Computed values

According to GGA-PBE, thortveitite-type cadmium diarsenate has a calculated electronic band gap of 1.56 eV.

Experiment gives GaN (P63mc) a volume of 11.52 Å³/atom (diffraction). According to GGA-PBE, wurtzite gallium mononitride has a mean atomic volume of 11.9 Å³ per atom.

At the MACE-MPA-0 (machine-learned potential) level, strontium aluminum niobate (Sr2AlNbO6) (No. 123) shows a C44 of 97.08 GPa, a Poisson's ratio from the Hill-averaged bulk and shear moduli of 0.245, a polycrystalline longitudinal elastic wave velocity vl of 7.452 km s⁻¹, an isotropic aggregate VS of 4.332 km s⁻¹ and an elastic-constant Debye temperature TD of 616.1 K.

According to PET-OMAD-S (machine-learned potential), CsLiPb2Br6 (P4/mmm) has a mean atomic volume of 40.0 Å³ per atom.

As measured, BiSbTe3 (R-3m) has a hole mass of 0.14 m_e (single crystal, cyclotron mass, field normal to sample surface, p-type metallic sample, Shubnikov-de Haas oscillations). According to GLLB-SC, BiSbTe3 (No. 5) (remark: doubtful) has an orientationally averaged effective hole mass (harmonic average) of 0.392 m_e.

According to r²SCAN, O3Sn2Zn (No. 12) (+2% biaxial strain parallel to (001)) (remark: doubtful) has an elastic strain energy of 5.856 meV atom⁻¹.

At the GGA-PBEsol level, BIn4N8Sc3 (No. 156) shows a formation energy per atom of -0.58 eV/atom.

According to r²SCAN, CdHgZnSe3 (C2221) (remark: doubtful: it includes the strain energy of another functional's geometry) has a relative energy vs. Imm2 ordering of -0.227 meV atom⁻¹.

According to PET-OMat-S (machine-learned potential), Au3Hf (No. 166) has a mean atomic volume of 18.7 Å³ per atom.

According to PET-OMat-S (machine-learned potential), B2 CoTi has a mean atomic volume of 13.3 Å³ per atom.

At the PBE+D3(BJ) level, BiSbSeTe2 (P21/m) (+0.8% biaxial strain in the (010) plane) shows a min. optical phonon freq. at Γ (imag. as negative) of 37.87 cm^-1.

At the DFT-LDA level, AlB2N3 (No. 186) (+0.5% biaxial strain parallel to (0001)) shows a mean atomic volume of 7.3 Å³ per atom.

At the TPSS level, AlGa3In2N6 (No. 157) shows an electron band mass of 0.13 m_e.

According to LAK, N6Nb5 (No. 193) (remark: doubtful) has a mean density of states in a window of roughly ±0.4 eV centred on EF of 0.277 states/eV per atom.

According to DFT-LDA, C4HfNbSi2 (No. 156) has a mean density of states in a window of roughly ±0.4 eV centred on EF of 0.266 states/eV per atom.

According to rSCAN, AlC2Mn6Sn (No. 123) has a net magnetic moment μ of 1.58 Bohr magnetons per atom.

At the MACE-MPA-0 (machine-learned potential) level, Al3N8V3 (No. 174) shows a min. optical phonon freq. at Γ (imag. as negative) of 89.69 cm^-1.

According to GGA-PBE, Ba2LaO6Ru (No. 148) (at 10 GPa) has a relative change in volume ΔV/V0 of -6.839 %.

When LiCl (Fm-3m) is measured, the bulk modulus is 31.68 GPa (rock salt, 295 K, adiabatic, ultrasonic pulse). According to SCAN, rock-salt lithium chloride (No. 225) has a bulk modulus of 37 GPa.

At the GGA-PBEsol level, ordered AlP0.5As0.5 (No. 115) shows a mean atomic volume of 21.7 Å³ per atom.

According to PET-OMAD-S (machine-learned potential), BaSrPt2As2 (P-3m1) (-3% uniaxial strain along [11-20], other dimensions held) has an elastic strain energy of 10.00 meV atom⁻¹ and a uniaxial stress (tension positive) of -4.507 GPa.

At the SevenNet-l3i5 (machine-learned potential) level, Ca3In2 (P4/mbm) (remark: without LO-TO splitting) shows a highest-frequency Γ mode without LO–TO splitting of 157 cm^-1.

At the PBE+D3(BJ) level, CdZnO2 (Pmc21) (+0.75% biaxial strain in the (010) plane) shows a mean atomic volume of 14.3 Å³ per atom.

At the SCAN level, HfN4Ti2Zr (No. 47) (remark: doubtful: it includes the strain energy of another functional's geometry) shows a formation energy per atom of -1.93 eV/atom.